We ran r2SCAN on rhombohedral calcium bismuth oxide (CaBiO3) (space group #148) and found that its conduction-band effective mass is 0.47 m_e.

We ran HSE06 on tetragonal cobalt boride (Co2B) (space group #140) and found that its polycrystalline shear wave velocity is 3.941 km/s and its Debye temperature ΘD from the average sound velocity is 637.2 K.

When FeIr2Al4 (space group P4/mmm) is calculated with PBEsol, the atomic volume is 14 Å^3/atom.

We ran AK13 on LuAlTa2O8 (space group P2) and found that its median ħω of optical transitions is 9.323 eV.

When V4FeAl2O (space group P-3m1) is calculated with PBEsol, the mass density is 5.737 g/cm3, the mean nearest-neighbour distance is 2.357 Å, the lattice parameter a is 2.691 Å, the unit-cell parameter c is 15.21 Å and the average of the 3 shortest interatomic distances from the V site is 2.257 Å.

When tetragonal Ca3AsClBr2 (space group #123) is calculated with HSE06, the atomic volume is 29 Å^3/atom.

We ran HSE06 on monoclinic InGaAl8As4P6 (space group #6) (biaxial ε∥ = +0.75%, (001) plane) and found that its distance from Al to its farthest first-shell neighbor is 2.467 Å and its lattice strain Δd/d0 of the (001) planes is -0.377 %.

We ran PET-OMat-S (machine-learned potential) on tetragonal barium vanadium manganese phosphide (BaVMnP2) (space group #119) and found that its atomic volume is 20 Å^3/atom.

When monoclinic V-Pd-Au compound VPd6Au2 (space group #12) is calculated with PBEsol, the net magnetic moment μ is 0.1 μB per atom.

When rhombohedral lanthanum cobalt boride (LaCo12B6) (space group #166) is calculated with PBEsol, the polycrystalline shear wave velocity is 4.057 km/s and the Debye temperature ΘD from the average sound velocity is 628.5 K.

We ran BLYP on tetragonal Cu2CdSiS4 (space group #121) and found that its formation energy is -0.5 eV atom⁻¹.

We ran r2SCAN on scheelite LuVO4 and found that its atomic volume is 11 Å^3/atom. In the lab, LuVO4 (I41/amd) shows a volume of 12.80 Å³/atom (298 K, diffraction).

We ran r2SCAN on CuPS3 (space group P42/mnm) and found that its calculated minimum direct band gap is 1.534 eV. When CuPS3 (P42/mnm) is measured, the band gap is 2.2 eV (298 K, UV-vis diffuse reflectance).

When CoMnVS4 (space group Cm) (spins up-up-down) is calculated with HSEsol, the net magnetic moment μ is 0.1 μB per atom.

We ran PBEsol on Al5PAs3Sb (space group Imm2) (Imm2 order with 40% unlike pairs) and found that its energy per atom referenced to the Imm2-ordered phase with 20% unlike pairs is -1.039 meV atom⁻¹.

We ran PBEsol on trigonal molybdenum chromium niobium nitride (Mo2CrNbN4) (space group #164) and found that its elastic stiffness c33 is 799.4 GPa, its elastic stiffness c44 is 239.7 GPa, its Poisson's ratio (Hill) is 0.236, its polycrystalline longitudinal sound velocity is 8.885 km/s, its polycrystalline shear wave velocity is 5.221 km/s and its Debye temperature ΘD from the average sound velocity is 811.7 K.